Calculated properties

Compound	Space group	System	Functional	Result	lab value
As2 La1 Ni2	I4/mmm, #139	biaxially strained by +0.75% in the (001) plane	r2SCAN	lattice constant a 4.144 Å; lattice constant c 10.07 Å; density 7.796 g/cm³; mean distance to the nearest neighbour 2.539 Å; shortest distance from Ni to its first shell of neighbours 2.364 Å; longest distance from Ni to its first shell of neighbours 2.364 Å	unstrained As2 La1 Ni2 (tetragonal ThCr2Si2-type, I4/mmm): c = 9.93 Å (diffraction)
Br3 F1	Cmc2₁, #36	-	HSE06+D3	lattice constant a 7.478 Å; lattice constant b 8.605 Å; lattice constant c 7.799 Å; density 3.424 g/cm³; mean distance to the nearest neighbour 2.083 Å; shortest distance from F to its first shell of neighbours 1.840 Å	-
Hf1 N6 Y4 Zr1	C2/m, #12	biaxially strained by -3.6% in the (001) plane	r2SCAN	lattice constant a 5.619 Å; lattice constant b 9.778 Å; lattice constant c 5.908 Å; density 7.667 g/cm³; mean distance to the nearest neighbour 2.294 Å; shortest distance from N to its first shell of neighbours 2.247 Å	-
dihafnium silicide	I4/mcm, #140	-1% strain applied along the [110] axis	r2SCAN	lattice constant a 6.535 Å; lattice constant c 5.179 Å; density 11.56 g/cm³; mean distance to the nearest neighbour 2.720 Å; shortest distance from Si to its first shell of neighbours 2.589 Å; longest distance from Si to its first shell of neighbours 2.794 Å	unstrained Hf2Si (tetragonal, I4/mcm): a = 6.48, c = 5.21 Å, density = 11.7 g/cm³ (calculated from lattice constants)
Cu2 Mo1 Ti3	P4/mmm, #123	-	r2SCAN	lattice constant a 3.163 Å; lattice constant c 8.881 Å; density 6.852 g/cm³; mean distance to the nearest neighbour 2.657 Å	-
Bi1 Ga1 O3	Pmc2₁, #26	-	HSE06	lattice constant a 3.621 Å; lattice constant b 5.869 Å; lattice constant c 6.081 Å; density 8.395 g/cm³; mean distance to the nearest neighbour 1.945 Å	-
Pb1 S4 Sn2 Zn1	Cm, #8	biaxially strained by +3% in the (100) plane	r2SCAN	lattice constant a 15.00 Å; lattice constant b 4.090 Å; lattice constant c 7.103 Å; density 5.022 g/cm³; mean distance to the nearest neighbour 2.489 Å; shortest distance from Pb to its first shell of neighbours 2.743 Å	-
Ag2 Mg1 Se4 Si1	I-42m, #121	-	HSE06	lattice constant a 5.781 Å; lattice constant c 12.15 Å; density 4.777 g/cm³; mean distance to the nearest neighbour 2.421 Å; shortest distance from Se to its first shell of neighbours 2.288 Å; longest distance from Se to its first shell of neighbours 2.656 Å	-